Computed values

Ga3PSb2 (space group I-4m2), at 1 GPa by hybrid DFT (HSE06) → calculated lowest direct bandgap 0.929 eV
AuScF4 (space group P4/mmm) by hybrid DFT (HSE06) → calculated lowest direct bandgap 2.878 eV
silicon phosphide (space group R-3m) by rev-vdW-DF2 → calculated lowest direct bandgap 1.939 eV [experiment: SiP (Cmc21): band gap 1.71 eV]
LiNa3O2 (space group P-4m2) by DD-PBE0 → calculated lowest direct bandgap 5.275 eV
TiZr2HfO8 (space group Pm), +2% (001) biaxial strain by DSH → calculated lowest direct bandgap 7.380 eV
Cs4ZnP2 (space group R-3m), -0.8% biaxial strain in the (0001) plane by hybrid DFT (HSE06) → calculated lowest direct bandgap 1.861 eV
Al5BN6 (space group P31m), +1% uniaxial strain along [0001] by DD-RSH-CAM → calculated lowest direct bandgap 6.718 eV
LaTeO (space group I4/mmm) by PBEsol0 → calculated lowest direct bandgap 1.866 eV
HfZr2S2Se4 (space group P3m1), +1.5% biaxial strain in the (0001) plane by HSE06+D3(BJ) → calculated lowest direct bandgap 1.596 eV, strain-induced change in total energy 4.963 meV atom⁻¹, mean biaxial stress (tension positive) 2.256 GPa
CsHSe (space group Pm) by PBE0 → calculated lowest direct bandgap 4.255 eV
LiRbTeBr6 (space group P312), in the RbLiTeCl6 lattice by HISS → calculated lowest direct bandgap 3.504 eV
In2LaRbCl6 (space group R3), +0.8% (10-10) biaxial strain by r²SCAN+rVV10+SOC → calculated lowest direct bandgap 3.526 eV
MgCa2S3 (space group Immm) by hybrid DFT (HSE06) → calculated lowest direct bandgap 4.268 eV
CdZn2S3 (space group I-4m2), +3% biaxial strain in the (001) plane by mBJ → calculated lowest direct bandgap 3.111 eV
Sc2Se3 (space group Pnma) by rev-vdW-DF2 → calculated lowest direct bandgap 0.197 eV [experiment: Sc2Se3 (Fddd): band gap 2.13 eV]
InTl2KBr4 (space group P2/m) by DD-r²SCANH → calculated lowest direct bandgap 3.281 eV
AgMgAsO4 (space group Cmcm) by hybrid DFT (HSE06) → calculated lowest direct bandgap 3.728 eV
OsNbAs (space group F-43m) by TPSSh → calculated lowest direct bandgap 2.044 eV
Pb2CdSn2S5 (space group R-3m), +1.5% biaxial strain in the (0001) plane, other dimensions held by r²SCANh → calculated lowest direct bandgap 0.863 eV, strain-induced change in total energy 4.774 meV atom⁻¹, mean biaxial stress (tension positive) 2.024 GPa
AuLi5O2Te (space group P4/mmm) by HSEsol → calculated lowest direct bandgap 1.804 eV
AgNa2BiBr6 (space group R3) by hybrid DFT (HSE06) → calculated lowest direct bandgap 3.831 eV
Th2NAsO (space group P3m1), (0001) biaxial strain, ε∥ = +1.5%, ε⊥ = 0 by hybrid DFT (HSE06) → calculated lowest direct bandgap 1.749 eV
vacancy-ordered layered perovskite cesium bismuth bromide by evGW0@r²SCAN → calculated lowest direct bandgap 4.361 eV [experiment: optical gap 2.58 eV (layered vacancy-ordered triple perovskite, powder, 300 K, diffuse reflectance)]
nitrogen (space group C2/c), at 8 GPa by TASK → calculated lowest direct bandgap 7.649 eV [experiment: N2 (Pa-3): optical gap 8.5 eV (film, 6 K, VUV absorption)]
SnBr2I2 (space group C2/c), at 3 GPa by revPBE0 → calculated lowest direct bandgap 3.480 eV
cesium niobate (space group R3m) by r²SCAN0 → calculated lowest direct bandgap 6.174 eV
PtSrO3 (space group Cmcm) by DD-RSH-CAM → calculated lowest direct bandgap 3.703 eV
HgMg4SSe4 (space group R3m) by SOGGA → calculated lowest direct bandgap 0.794 eV
magnesium germanium nitride (space group R3m), +1% (10-10) biaxial strain by DFT (PBEsol) (remark: doubtful: the gap is so narrow that the bands may be crossed or inverted) → calculated lowest direct bandgap 0.133 eV [experiment: MgGeN2 (Pna21): band gap 4.28 eV (film, optical transmittance)]
BiRbS2 (space group R-3m) by rSCAN → calculated lowest direct bandgap 2.059 eV
tetradymite-type Sb2SeTe2 by hybrid DFT (HSE06) → calculated lowest direct bandgap 0.198 eV [experiment: band gap 0.34 eV (296 K, optical transmission)]
WNiF6 (space group R-3) by rVV10 (remark: doubtful: the gap is so narrow that the bands may be crossed or inverted) → calculated lowest direct bandgap 0.212 eV